Calculated properties

Crystal; Symmetry; Case; Functional; Remark; Result; observed
Ca2MgNAs; P4/mmm; -; LDA; -; volume 18.4 Å³/atom; -
InGaBr6; C2; -; HSE06+D3(BJ); without LO-TO splitting; highest zone-center phonon frequency 226 cm-1; -
CaRhAl4Si2; P4/mmm; -; LAK; -; density of states within about 0.2 eV of the Fermi level 0.173 states/eV per atom; -
orthorhombic caesium lead bromide; -; -; r2SCAN; -; longest distance from Pb to its first shell of neighbours 3.241 Å; -
CsKLiInCl6; P3m1; -; PBEsol+D3; -; mean electron effective mass 0.63 m_e; -
ordered Mg0.2Cd0.8S; R3m; -; PET-OMAD-S (machine-learned potential); -; volume 24.3 Å³/atom; -
Cs2MgI2Cl2; I4/mmm; -; HSE06; -; computed band gap 4.50 eV; -
HfNbPd; P4/nmm; -; LDA; -; density of states within about 0.2 eV of the Fermi level 0.744 states/eV per atom; -
lanthanum yttriate; P-3m1; ε_[0001] = +2%, uniaxial; PBEsol; -; "energy relative to the unstrained cell 1.807 meV/atom; uniaxial stress, positive in tension 2.181 GPa"; -
Al5PBi2Sb2; R3m; -; MACE-MPA-0 (machine-learned potential); -; lowest optical phonon at the zone centre (negative if imaginary) 29.69 cm⁻¹; -
Ba2Ca2Au4As3P; Cm; at a pressure of 3 GPa; PBEsol; -; lowest optical phonon at the zone centre (negative if imaginary) 42.84 cm⁻¹; -
wurtzite gallium monophosphide; P63mc; (10-10) biaxial strain, ε = +3.6%; TASK; -; computed band gap 1.78 eV; GaP (P63mc): band gap = 2.19 eV (nanostructure, film, 10 K, photoluminescence excitation)